DFT results

## ScYO3 (P3m1), at 10 GPa
DFT (PBEsol) results
lattice parameter along the a axis: 3.472 Å
length of lattice vector c: 5.470 Å
ρ_calc: 5.289 g/cm³
mean nearest-neighbor separation: 2.124 Å
avg. NN distance at the Sc site (7 neighbors): 2.216 Å
measured: ScYO3 (perovskite, Pnma) at ambient pressure: density 4.931 g/cm³ (from unit-cell volume)

## CuAlS2 (P63/mmc)
SevenNet-l3i5 (machine-learned potential) results
formation energy from the elements: -0.7 eV atom⁻¹

## TiSiO4 (titanium orthosilicate) (P2), -1.5% biaxial strain parallel to (100)
rigid-ion Morse (force field) results
cell volume per atom: 15 Å3/atom

## NbP (niobium phosphide) (P-6m2), +1.5% biaxial strain parallel to (0001)
WC results
density of states within about 0.2 eV of the Fermi energy: 0.294 states/eV per atom
average Fermi velocity: 3.276 10⁵ m/s

## 6H-SiC (P63mc), +4.5% biaxial strain in the (0001) plane
DFT (PBEsol) results
electron band mass: 0.39 mₑ
measured: unstrained SiC (6H, P63mc): electron mass 0.61 m_e

## CoZnO2 (Cm), -3% biaxial strain parallel to (001)
BLYP results
cell volume per atom: 12 Å3/atom

## NaSrIn3P4 (P-43m), +1% biaxial strain in the (001) plane
PET-OMAD-S+D3(BJ) (machine-learned potential) results
cell volume per atom: 27 Å3/atom

## GeO2 (germanium oxide) (P42/nmc)
PBE+D3(BJ) results
cell volume per atom: 12 Å3/atom
measured: GeO2 (P42/mnm): volume 9.20 Å³/atom (diffraction)

## Si2GeSn (P3m1)
PET-OMat-S (machine-learned potential) results
remark: doubtful: it relaxed to a cell whose proportions differ from the given one's by over 8%
formation energy from the elements: 0.1 eV atom⁻¹

## InI (indium(I) iodide) (Cmcm), at 3 GPa
DFT (r2SCAN) results
lattice parameter along the a axis: 4.732 Å
b-axis lattice constant: 12.31 Å
length of lattice vector c: 4.555 Å
ρ_calc: 6.050 g/cm³
mean nearest-neighbor separation: 3.167 Å
shortest center-to-vertex distance in the I coordination polyhedron: 3.167 Å
measured: InI (Cmcm): a = 4.75, b = 12.76, c = 4.91 Å (diffraction, on the paper's own axes); InI (orthorhombic, Cmcm) at ambient pressure: density 5.31 g/cm³ (298 K)

## diamond (carbon), -1% [001] uniaxial strain
DFT-LDA results
calculated bandgap: 3.9 eV
measured: unstrained C (diamond, Fd-3m): band gap 5.5 eV (300 K)

## GaInAsSb (P3m1), +1.5% biaxial strain parallel to (0001)
HSEsol results
calculated bandgap: 0.0 eV

## AuSn8Sb (C222), +1.5% biaxial strain parallel to (001)
DFT (PBEsol) results
density of states within about 0.2 eV of the Fermi energy: 0.462 states/eV per atom
strain energy: 2.910 meV per atom
mean biaxial stress (tension positive): 1.020 GPa

## MnFe3 (P4/mmm)
DFT (r2SCAN) results
remark: doubtful: the cell isn't fully relaxed
formation energy from the elements: 0.2 eV atom⁻¹

## Fe3Co (Pm-3m), same cell size and shape as Fe3Pt
revPBE results
net spin moment: 2.5 Bohr magnetons per atom
measured: unstrained Fe3Co (phase not stated): saturation moment per atom 2.5 μB (approximate peak value of Fe-Co alloys near this composition)

## GeSc2Se2Te2 (I-4m2)
SevenNet-l3i5 (machine-learned potential) results
cell volume per atom: 26 Å3/atom

## SnGe2SiO8 (Imm2)
DFT (r2SCAN) results
electron band mass: 0.29 mₑ

## rock-salt magnesium selenide, under biaxial strain of +2.4% in the (111) plane, other dimensions fixed
GW (G₀W₀@PBE) results
calculated min. direct gap: 3.397 eV
measured: unstrained MgSe (zincblende, F-43m): band gap 4.0 eV

## In4AlAs5 (Cm), -1.5% [010] uniaxial strain
DFT (PBEsol) results
lattice parameter along the a axis: 14.10 Å
b-axis lattice constant: 4.186 Å
length of lattice vector c: 10.43 Å
ρ_calc: 5.319 g/cm³
mean nearest-neighbor separation: 2.559 Å
shortest center-to-vertex distance in the In coordination polyhedron: 2.615 Å

## HfNbAlC (P-3m1), -1.5% [0001] uniaxial strain
DFT (PBE) results
calculated bandgap: 0.0 eV

## NaLiAu2 (P4/mmm), at 2 GPa
DFT (PBEsol) results
cell volume per atom: 16 Å3/atom

## KLi7O4 (P-43m)
DFT (PBE) results
cell volume per atom: 10 Å3/atom

## lonsdaleite germanium, +1.5% biaxial strain parallel to (0001)
DFT (r2SCAN) results
remark: doubtful; without LO-TO splitting
maximum zone-center phonon frequency (no LO-TO splitting): 295 cm⁻¹
measured: unstrained Ge (4-layer polytype, P63/mmc): highest zone-centre phonon 299 cm⁻¹ (powder, Raman)

## zinc-blende SiGe (F-43m)
SevenNet-l3i5 (machine-learned potential) results
cell volume per atom: 22 Å3/atom

## marcasite-type osmium diphosphide (Pnnm), +1.6% [010] uniaxial strain
GW (G₀W₀@PBE) results
calculated min. direct gap: 1.033 eV

## Ti4CN3 (Cmmm)
DFT (PBEsol) results
density of states within about 0.2 eV of the Fermi energy: 0.353 states/eV per atom

## Sn3Si2 (Cm), -3% biaxial strain parallel to (001)
LAK results
calculated min. direct gap: 0.797 eV

## Ge4Si3C (Pm)
DFT (PBE) results
lattice parameter along the a axis: 6.556 Å
b-axis lattice constant: 3.759 Å
length of lattice vector c: 6.584 Å
ρ_calc: 4.192 g/cm³
mean nearest-neighbor separation: 2.207 Å
β angle of the conventional unit cell: 109.2 °

## wurtzite beryllium telluride (P63mc)
GFN1-xTB (tight binding) results
C44: 49.70 GPa

## GeSi3O8 (P-4m2)
PBE0@PBE results
calculated bandgap: 7.5 eV

## NbWSe2Te2 (P3m1), under biaxial strain of -3% in the (0001) plane, other dimensions fixed
DFT-LDA results
density of states within about 0.2 eV of the Fermi energy: 0.783 states/eV per atom
strain energy: 26.16 meV per atom
mean biaxial stress (tension positive): -6.085 GPa

## WReSe4, sheet, +1.2% in-plane biaxial strain
DFT-LDA results
work function: 5.0 eV